DFT results

Sc3In3Al2N8 in P2/m, -3% uniaxial strain along [010], other dimensions held by DFT (r2SCAN) → calculated E_g (direct) 2.686 eV
ZrMo₂CN₂ in I4mm by DFT (LDA) (remark: doubtful: it includes the strain energy of another functional's geometry) → heat of formation -0.82 eV/atom
MgCu₂ZrTe₄ (magnesium copper zirconium telluride) in I-42m by DFT (r2SCAN) → V/N 30.1 Å³ per atom
MgZn₅Se₆ (magnesium zinc selenide) in Pmm2 by N12 → reciprocal of the direction-averaged inverse hole effective mass 0.292 m_0
V₂MoO₈ (vanadium molybdenum oxide) in Cmm2, -0.75% uniaxial strain parallel to [010] by DFT (r2SCAN) → V/N 13.1 Å³ per atom [observed: unstrained V2MoO8 (Cmm2): volume = 13.18 Å³/atom (diffraction)]
ScCuSe₂ (scandium copper selenide) in R-3m by N12 → V/N 24.2 Å³ per atom
NO2 in Im-3, at 1 GPa by DD-RSH-CAM → calculated energy gap 7.66 eV
K₃GeSe₃ in C2/m, -3.6% equibiaxial strain in (010) by r²SCAN0 → calculated E_g (direct) 3.820 eV